When W4S3Se5 (P3m1) (15% unlike-species pairs, P3m1 ordering) is calculated with GFN1-xTB (tight binding), the volume is 18 Å³ per atom.

We ran PET-OMat-S (machine-learned potential) on Nb3P (I-42m) and found that its elastic constant C44 is 65.77 GPa.

We ran PBE on RuCo5Ni (Cm) (+2.4% uniaxial strain along [010], other dimensions held) and found that its mean distance to the nearest neighbour is 2.502 Å, its shortest distance from Ni to its first shell of neighbours is 2.497 Å and its longest distance from Ni to its first shell of neighbours is 2.589 Å.

When Sb2SSeI2 (Pmn21) (+5.4% shear strain between [100] and [001]) is calculated with HSE06@PBE, the theoretical band gap is 2.1 eV.

When W3Mo5N8 (C2/m) is calculated with r2SCAN, the density of states within about 0.4 eV of the Fermi level is 0.427 states/eV per atom.

We ran PBE+U on Ni4Y2Sr2O11 (Cmmm) and found that its energy of formation is -2.2 eV per atom.

When LiAuRe2O8 (I-4) is calculated with MACE-MPA-0+D3(BJ) (machine-learned potential) (remark: without LO-TO splitting), the top optical phonon is 935 cm⁻¹.

When Ga2ZnO4 spinel (uniaxial strain ε = +1% along [111]) is calculated with HSE06@PBE, the theoretical band gap is 4.2 eV.

Experiment gives unstrained Sb2Se3 (Pnma) a volume of 27.09 Å³/atom (diffraction). When Sb2Se3 (Pnma) (+0.75% biaxial strain in the (100) plane) is calculated with PET-MAD-S 1.6+D3(BJ) (machine-learned potential), the volume is 28 Å³ per atom.

When Ga2Zn3Cu12Eu2 (R-3m) is calculated with PBE+U, the largest spin moment on one atom is 6.710 μB.

Measurements on unstrained WN (P-6m2) find a volume of 10.23 Å³/atom (diffraction). We ran MACE-MPA-0 (machine-learned potential) on WN (P63mc) (+3% biaxial strain in the (0001) plane) and found that its volume is 12 Å³ per atom.

Measurements on Au (Fm-3m) find a bulk modulus of 173.5 GPa (single crystal, from literature single-crystal elastic constants). When fcc Au is calculated with SevenNet-l3i5 (machine-learned potential), the bulk modulus is 139 GPa.